Simulation summary

BaPb2Zr3O9 (C2, monoclinic)
functional: r2SCAN meta-GGA
volume: 15 Å³/atom

Tl2Pb2Se3(1 1 0) slab (C2/m, monoclinic), 4.1 Å film
functional: DFT (PBEsol)
ionization energy: 4.7 eV

Au4Si (C2221, orthorhombic), tin dopant on a silicon site (Sn_Si), 1 in 6
functional: vdW-DF-C09
density of states within about 0.4 eV of the Fermi level: 0.170 states/eV per atom

Mg4In2N(1 1 0) slab (I41/amd, tetragonal), 6.2 Å film
functional: HISS
work function: 3.8 eV

Ni6SnTe2(1 0 0) slab (I4mm, tetragonal), 3.7 Å film
functional: DFT (PBEsol)
work function: 4.5 eV

AuAg5 (P4/mmm, tetragonal)
functional: r²SCAN+SOC
remark: doubtful: it includes the strain energy of another functional's geometry
formation energy: 0.0 eV/atom

TiFe2Rh, (110) slab, about 8 Å thick
functional: PBEsol+SOC
remark: doubtful
work function: 4.6 eV

MoB (Pnma, orthorhombic)
functional: DFT (PBEsol)
formation energy: -0.5 eV/atom
measured: MoB (phase not stated): formation enthalpy = -21 kcal/mol (298 K)

MnFe3(1 0 0) slab (I4/mmm, tetragonal), 5.1 Å film
functional: r2SCAN meta-GGA
net magnetic moment: 3.0 μB/atom

Sc2Ni4GaGe3 (P-4m2), Cd substituting for Ga, 1 in 4
functional: rev-vdW-DF2
density of states within about 0.4 eV of the Fermi level: 0.644 states/eV per atom

TiSiO4 (Pmmm, orthorhombic)
functional: revTPSS
formation energy: -2.8 eV/atom

Rb2In2As2O (C2/m), (010) surface, 4.3 Å film
functional: HSE06 hybrid DFT
surface energy: 0.4 J/m2

La4PSb3 (Cmmm, orthorhombic)
functional: HSE06 hybrid DFT
density of states within about 0.4 eV of the Fermi level: 0.097 states/eV per atom

Ba2AgAuAs2 (P-6m2, hexagonal), neutral missing gold atom (V_Au), 24-atom cell
functional: revTPSS
density of states within about 0.4 eV of the Fermi level: 0.196 states/eV per atom

TbIr2Ge2, (100) film, about 8 Å thick, with Pt for the outermost Ir
functional: DFT (PBEsol)
net magnetic moment: 1.2 μB/atom

orthorhombic LaInO3
functional: r2SCAN meta-GGA
volume: 14 Å³/atom
measured: volume = 13.97 Å³/atom (295 K, diffraction)

Ba2MgUO6 (Fm-3m), N substituting for O, 1 in 18
functional: vdW-DF2
net spin moment of the cell: 1 μB
largest spin moment on one atom: 0.304 μB

Ca2Ni3CuSi2 (P3m1, trigonal), neutral nitrogen interstitial (N_i), 32-atom cell, from the pure elements
functional: HSE06 hybrid DFT
remark: doubtful: it includes the strain energy of another functional's geometry
formation energy: 0.1 eV

Ag3AuSe2(10-10) slab (R32, rhombohedral), 8.4 Å film
functional: PET-OMAD-S (machine-learned potential)
surface energy: 0.2 J/m2

Tl2Cu2HfSe4 (C2/m, monoclinic)
functional: r²SCAN+rVV10+SOC
remark: doubtful
hole mass (harmonic mean over directions): 0.751 m_e

Y8O3N3 (C222)
functional: r2SCAN meta-GGA
volume: 17 Å³/atom

VCo2Si3 (R3m, rhombohedral), platinum dopant on a cobalt site (Pt_Co) (next to 7 Si and 1 V), 1 in 8
functional: DFT-LDA
density of states within about 0.4 eV of the Fermi level: 0.359 states/eV per atom

ullmannite-type IrBiSe, lead dopant on a bismuth site (Pb_Bi), 1 in 8
functional: HSE06 hybrid DFT
calculated widest gap near the Fermi level: 0.982 eV
calculated gap between filled and empty levels: 0.000 eV

In3Bi3Te2Se4 (P1, triclinic)
functional: DFT (PBEsol)
density: 7.087 g/cm³
mean distance to the nearest neighbour: 2.981 Å
lattice constant a: 7.312 Å
lattice constant b: 7.314 Å
lattice constant c: 8.183 Å
mean distance from Te to its 6 nearest neighbours: 3.184 Å

LaBrI2 (Cmcm, orthorhombic)
functional: MACE-MPA-0+D3(BJ) (machine-learned potential)
shear modulus (Hill average): 6.95 GPa
Young's modulus (Hill average): 18.03 GPa
Poisson's ratio (Hill average): 0.297

WPt3Cu2 (P4/mmm, tetragonal)
functional: HSE06 hybrid DFT
density of states within about 0.2 eV of the Fermi level: 0.368 states/eV per atom

Ba2RhPdGa (P4/nmm, tetragonal), rubidium dopant on a barium site (Rb_Ba) (10-fold site), 12.5% Rb
functional: HSE06 hybrid DFT
density of states within about 0.4 eV of the Fermi level: 0.379 states/eV per atom

Ta2Al (I41/amd)
functional: rev-vdW-DF2
density of states within about 0.4 eV of the Fermi level: 0.529 states/eV per atom

Cu2InSn (Pmmn, orthorhombic)
functional: HSE12s
density of states within about 0.2 eV of the Fermi level: 0.292 states/eV per atom

IrF3 (R-3c), (11-20) surface, 12.4 Å film
functional: DFT (PBEsol)
electron affinity: 6.5 eV

Zn2SnGeAs4 (C2)
functional: PBEsol+D3
volume: 23 Å³/atom

YbPd2Si2 (I4/mmm, tetragonal)
functional: revTPSS
density of states within about 0.4 eV of the Fermi level: 0.520 states/eV per atom